Measurements on undoped CrI3 (phase not stated) find an optical gap of 1.3 eV (single crystal, 1.5 K, absorption edge, in saturating magnetic field, optical absorption). At the r2SCAN0 level, a neutral I vacancy in CrI3 (space group P-31m) (24-atom cell) (remark: doubtful) shows a theoretical widest band gap in the vicinity of the Fermi level of 1.234 eV and a theoretical occupied-unoccupied gap of 1.234 eV.
According to HSE06, Nb_{Sn} (next to 4 S and 2 Te) in a sheet of ordered SnS₁.₅Te₀.₅ (1 in every 12 substituted) has a theoretical widest band gap in the vicinity of the Fermi level of 0.803 eV and a theoretical occupied-unoccupied gap of 0.000 eV.
According to HISS, Mgᵢ[0] in Cu₂MgSiS₂Se₂ (space group C2) (32-site supercell) has a theoretical widest band gap in the vicinity of the Fermi level of 1.937 eV and a theoretical occupied-unoccupied gap of 1.937 eV.
Experimentally, GaAs (F-43m) has a band gap of 1.42 eV (298 K, direct). At the OFR2 level, wurtzite GaAs shows a theoretical widest band gap in the vicinity of the Fermi level of 0.647 eV and a theoretical occupied-unoccupied gap of 0.647 eV.
According to HISS, Mn_{Si} in sinoite (Si₂N₂O) (1 in every 16 substituted) has a theoretical widest band gap in the vicinity of the Fermi level of 2.993 eV, a theoretical occupied-unoccupied gap of 2.993 eV, a net spin magnetisation per cell of 3 μB and a largest local spin magnetic moment μ_spin of 2.658 μB.
According to optB88-vdW, Cu_{Cd} in CdAg₂SiSe₂Te₂ (space group C2) (1 in every 4 substituted) has a theoretical widest band gap in the vicinity of the Fermi level of 0.428 eV and a theoretical occupied-unoccupied gap of 0.000 eV.
In the lab, undoped MnBiVO5 (P-1) shows a band gap of 1.8 eV (powder, diffuse reflectance). At the PBEsol level, Sn substituting for V in MnBiVO5 (space group P-1) (1 in 4) (remark: doubtful) shows a theoretical widest band gap in the vicinity of the Fermi level of 0.508 eV.
At the HSE06 level, Ga_{Zn} (site 6 of 6) in InZn₃CuS₅ (space group P1) (1 in every 12 substituted) shows a theoretical widest band gap in the vicinity of the Fermi level of 1.926 eV and a theoretical occupied-unoccupied gap of 0.000 eV.
At the HSE06 level, Al substituting for Ge in ZnInGeN3 (space group P21) (1 in 6) (remark: doubtful: a missing or small moment may come from starting with too little spin, or none) shows a theoretical widest band gap in the vicinity of the Fermi level of 2.122 eV and a theoretical occupied-unoccupied gap of 0.000 eV.
At the r2SCAN+D3(BJ) level, Ga_{Zn} in ZnHg₂CdS₄ (space group R3m) (1 in every 4 substituted) shows a theoretical widest band gap in the vicinity of the Fermi level of 0.454 eV and a theoretical occupied-unoccupied gap of 0.000 eV.
At the HSE06 level, Hg_{Au} in AuKSe (space group Cmcm) (1 in every 8 substituted) (remark: doubtful) shows a theoretical widest band gap in the vicinity of the Fermi level of 0.771 eV.
According to evGW0@r2SCAN, Ag_{Al} in rhombohedral AlBiO₃ (space group R3c) (1 in every 8 substituted) (remark: doubtful) has a theoretical widest band gap in the vicinity of the Fermi level of 2.371 eV.
Experimentally, undoped Ba2InSbSe5 (Cmc21) has a band gap of 1.92 eV (powder). At the BEEF-vdW level, Br substituting for Se (next to 1 In and 2 Sb) in Ba2InSbSe5 (space group P21) (1 in 20) (remark: doubtful: the cells may differ in a second way, such as a distortion that only some of them made, so their differences needn't come from the stated change) shows a theoretical widest band gap in the vicinity of the Fermi level of 0.791 eV and a theoretical occupied-unoccupied gap of 0.000 eV.
According to HSE06, Cd substituting for Sc (site 2 of 4) in Sr3Sc4O9 (space group R3) (1 in 8) has a theoretical widest band gap in the vicinity of the Fermi level of 4.087 eV, a net spin magnetisation per cell of 1 μB and a largest local spin magnetic moment μ_spin of 0.164 μB.
At the r2SCANh level, Oᵢ[0] in Si₆CGe₅ (space group C222) (24-site supercell) shows a theoretical widest band gap in the vicinity of the Fermi level of 0.939 eV and a theoretical occupied-unoccupied gap of 0.939 eV.
At the HSE06 level, a neutral S interstitial in Mg3CdZn4S8 (space group Cm) (32-atom cell) shows a theoretical widest band gap in the vicinity of the Fermi level of 2.800 eV and a theoretical occupied-unoccupied gap of 2.800 eV.